| Crystal | Symmetry | Case | Theory | Result | experiment |
|---|---|---|---|---|---|
| tetragonal Al2ZnZr3 | #123 | - | PET-MAD-S 1.6 (machine-learned potential) | V/N 18.9 A^3/atom | - |
| V2CGe MAX phase | - | under an applied pressure of 6 GPa | GGA-PBEsol | electron-phonon resistivity at 300 K 21.0 micro-ohm cm | V2CGe (P63/mmc) at ambient pressure: resistivity = 36 μΩ cm (300 K) |
| BeCd2S2Se | Imm2 | - | PET-MAD-S 1.6 (machine-learned potential) | polycrystalline shear modulus in the Voigt-Reuss-Hill approximation 24.68 GPa; VRH-averaged elastic modulus E 65.66 GPa; Hill-averaged Poisson ratio 0.331; polycrystalline longitudinal sound velocity 4.559 km/s; isotropic aggregate VS 2.294 km/s; Debye characteristic temperature from elastic data 272.3 K | - |
| metacinnabar (HgS) | - | - | r²SCAN | V/N 26.2 A^3/atom | volume = 25.05 Å³/atom (diffraction) |